According to DFT-LDA, LiYRhAs (space group #216) has a volume of 16 Å³ per atom.

At the GGA-PBEsol level, In<sub>2</sub>Ga<sub>2</sub>AsP<sub>3</sub> (space group #5) shows a volume of 23 Å³ per atom.

At the HSE level, Nb6Pt3CuNi2 (space group C2/m) (at 20 GPa) shows a volume of 14 Å³ per atom.

According to HSE, LiAgPb<sub>2</sub>I<sub>6</sub> (space group #146) (at 6 GPa) has a volume of 32 Å³ per atom.

At the HSE level, Gd<sub>3</sub>ScO (space group #221) (at 6 GPa) (remark: not the ground state) shows a volume of 23 Å³ per atom.

At the HSE06+D3(BJ) level, ScSbSeTe<sub>2</sub> (space group #12) shows a volume of 28 Å³ per atom.

According to rVV10, As<sub>4</sub>S<sub>5</sub> (tetraarsenic pentasulfide) (space group #11) (at 1 GPa) has a volume of 24 Å³ per atom. In the lab, As4S5 (P21/m) at ambient pressure shows a volume of 25.16 Å³/atom (diffraction).

At the r2SCAN+D3(BJ)-ATM level, CdGa4As4Te (space group R3m) shows a volume of 25 Å³ per atom.

According to GGA-PBEsol, AlGa2NAs2 (space group Imm2) (+1.5% uniaxial strain along [100]) has a volume of 18 Å³ per atom.

According to GGA-PBEsol, ordered Zr<sub>0.75</sub>Ti<sub>1.25</sub>N (space group #44) has a volume of 13 Å³ per atom.

At the vdW-DF3-opt1 level, Ta<sub>2</sub>Nb<sub>2</sub>CN (space group #156) shows a volume of 14 Å³ per atom.

At the MACE-MPA-0 (machine-learned potential) level, V<sub>2</sub>Cr<sub>3</sub> (space group #139) (+1% biaxial strain in the (110) plane) shows a volume of 12 Å³ per atom.

At the GGA-PBEsol level, ordered Zr<sub>2</sub>Ge<sub>0.5</sub>Si<sub>0.5</sub> (space group #97) (-4.5% biaxial strain in the (100) plane) shows a volume of 18 Å³ per atom.

At the optB88-vdW level, SnVS<sub>4</sub> (space group #160) shows a volume of 20 Å³ per atom.

According to SCC-DFTB (tight binding), Si (silicon) (space group #12) has a volume of 21 Å³ per atom. Experiment gives Si (Fd-3m) a volume of 20.02 Å³/atom (diffraction).

At the DFT-LDA level, ZrZnIn (space group #194) shows a volume of 18 Å³ per atom.

At the PBEsol0 level, ordered Cs<sub>2</sub>S<sub>0.5</sub>Te<sub>0.5</sub> (space group #166) shows a volume of 50 Å³ per atom.

According to TM, YVO<sub>4</sub> (yttrium orthovanadate) (space group #141) (-4.5% biaxial strain in the (001) plane) has a volume of 13 Å³ per atom. In experiments on unstrained YVO4 (I41/amd), the volume is 13.28 Å³/atom (diffraction).

At the GGA-PBEsol level, Ru<sub>2</sub>NiCu (space group #166) shows a volume of 12 Å³ per atom.

At the GGA-PBEsol level, WRuCu<sub>2</sub> (space group #63) shows a volume of 13 Å³ per atom.

According to rigid-ion Morse (force field), Zn<sub>2</sub>SiO<sub>4</sub> (zinc silicate) (space group #121) (-0.5% uniaxial strain along [001]) has a volume of 12 Å³ per atom. When unstrained Zn2SiO4 (R-3) is measured, the volume is 12.42 Å³/atom (diffraction).

According to mBEEF, ScAu2Sb (space group I4/mmm) has a volume of 19 Å³ per atom.

According to r²SCAN, ordered In<sub>0.75</sub>Al<sub>0.25</sub>Sb (space group #6) has a volume of 34 Å³ per atom.

At the optPBE-vdW level, SrPb<sub>5</sub>Se<sub>6</sub> (space group #12) shows a volume of 31 Å³ per atom.